Computed values

When RbLiSe [P-6m2] is calculated with PBEsol, the elastic tensor component C33 is 40.44 GPa, the elastic tensor component C44 is 11.80 GPa, the Poisson's ratio νH in the Hill approximation is 0.234, the vL (polycrystal) is 3.561 km/s, the transverse acoustic velocity vT in polycrystalline form is 2.099 km/s and the Debye temperature from elastic constants is 229.2 K.
When Hf2AlB6 [#191] is calculated with PBEsol, the elastic tensor component C33 is 386.6 GPa, the elastic tensor component C44 is 189.6 GPa, the Poisson's ratio νH in the Hill approximation is 0.182, the vL (polycrystal) is 7.493 km/s, the transverse acoustic velocity vT in polycrystalline form is 4.670 km/s and the Debye temperature from elastic constants is 728.1 K.
When Hf2SiPTe2 [#115] is calculated with HSE06+D3(BJ), the elastic tensor component C33 is 71.85 GPa, the elastic tensor component C44 is 42.85 GPa and the Poisson's ratio νH in the Hill approximation is 0.200.
We ran HSE06 on LaAuN [#129] and found that its elastic tensor component C33 is 194.2 GPa, its elastic tensor component C44 is 52.01 GPa, its Poisson's ratio νH in the Hill approximation is 0.283, its vL (polycrystal) is 4.260 km/s, its transverse acoustic velocity vT in polycrystalline form is 2.345 km/s and its Debye temperature from elastic constants is 295.2 K.
We ran PBEsol on BaMgSbF [#129] and found that its elastic tensor component C33 is 48.63 GPa, its elastic tensor component C44 is 30.52 GPa, its Poisson's ratio νH in the Hill approximation is 0.252, its vL (polycrystal) is 3.905 km/s, its transverse acoustic velocity vT in polycrystalline form is 2.250 km/s and its Debye temperature from elastic constants is 253.7 K.
When In3GaAlSb5 [#160] is calculated with PBEsol, the elastic tensor component C33 is 88.98 GPa, the elastic tensor component C44 is 20.83 GPa, the Poisson's ratio νH in the Hill approximation is 0.285, the HV (empirical estimate) is 3.498 GPa, the vL (polycrystal) is 3.777 km/s and the transverse acoustic velocity vT in polycrystalline form is 2.071 km/s.
When PdPtH6 [#148] is calculated with HSE06, the elastic tensor component C33 is 64.44 GPa, the elastic tensor component C44 is 17.84 GPa, the Poisson's ratio νH in the Hill approximation is 0.221, the vL (polycrystal) is 2.661 km/s, the transverse acoustic velocity vT in polycrystalline form is 1.593 km/s and the Debye temperature from elastic constants is 255.1 K.
We ran HSE06 on SrSWO6 [P3] and found that its elastic tensor component C33 is 52.92 GPa, its elastic tensor component C44 is 26.68 GPa, its Poisson's ratio νH in the Hill approximation is 0.330, its vL (polycrystal) is 3.820 km/s, its transverse acoustic velocity vT in polycrystalline form is 1.925 km/s and its Debye temperature from elastic constants is 262.3 K.
We ran PBEsol on La2PtPdP2 [#187] and found that its elastic tensor component C33 is 145.0 GPa, its elastic tensor component C44 is 45.09 GPa, its intraband plasma frequency ωp (isotropic average) is 2.345 eV, its ab-plane unscreened plasma frequency is 2.709 eV, its Drude plasma energy ħω_p along the c axis is 1.346 eV and its bulk resistivity × MFP, directional mean is 38.22 10⁻¹⁶ Ω m².
When alpha-quartz SiO2 is calculated with PBEsol, the elastic tensor component C33 is 88.44 GPa, the elastic tensor component C44 is 52.42 GPa, the vL (polycrystal) is 5.646 km/s, the transverse acoustic velocity vT in polycrystalline form is 3.914 km/s and the Debye temperature from elastic constants is 540.3 K. Experiment gives it a C33 of 105.8 GPa (296 K, ultrasonic pulse-echo), a C44 of 57.8 GPa (quartz, single crystal), a longitudinal speed of sound of 5760 m/s (quartz), a transverse speed of sound of 4.05 km/s (Voigt-Reuss-Hill average of measured elastic constants) and a Debye temperature of 560 K (quartz, single crystal, low-temperature limit).
We ran BEEF-vdW on GeAlSbSe [#156] and found that its elastic tensor component C33 is 12.98 GPa, its elastic tensor component C44 is 2.78 GPa and its Poisson's ratio νH in the Hill approximation is 0.246.
When W2ZrTiN4 [#156] is calculated with PBEsol, the elastic tensor component C33 is 567.7 GPa, the elastic tensor component C44 is 98.66 GPa, the Poisson's ratio νH in the Hill approximation is 0.304, the vL (polycrystal) is 6.718 km/s, the transverse acoustic velocity vT in polycrystalline form is 3.567 km/s and the Debye temperature from elastic constants is 546.9 K.